## scheelite-type zirconium silicate
PET-OMAD-S (machine-learned potential) results
incompressibility: 235 GPa
measured: ZrSiO4 (phase not stated): bulk modulus 228 GPa

## CuBr (copper(I) bromide) in P6_3mc
PET-OMAD-S (machine-learned potential) results
incompressibility: 54 GPa
measured: CuBr (F-43m): bulk modulus 36.6 GPa (powder, high-pressure neutron diffraction)

## gray tin (tin), (110) biaxial strain, ε = -0.8%
DFT-PBEsol results
incompressibility: 44 GPa
measured: unstrained Sn (α (diamond cubic), Fd-3m): bulk modulus 42.6 GPa

## Hf2ZrNbN4 in I-4m2
DFT-PBEsol results
incompressibility: 290 GPa

## rock-salt NaF in Fm-3m
DFT (LDA) results
incompressibility: 62 GPa
measured: bulk modulus 46.5 GPa (NaCl structure, 298 K, adiabatic)

## InGa3P4 in P-4m2
PET-OMAD-S (machine-learned potential) results
incompressibility: 74 GPa

## hexagonal close-packed lead
DFT-PBEsol results
incompressibility: 46 GPa
measured: bulk modulus 46.63 GPa (hcp, high-pressure phase, extrapolated to zero pressure, diamond anvil XRD)

## KMgSb in P4/nmm
PET-OMAD-S (machine-learned potential) results
incompressibility: 23 GPa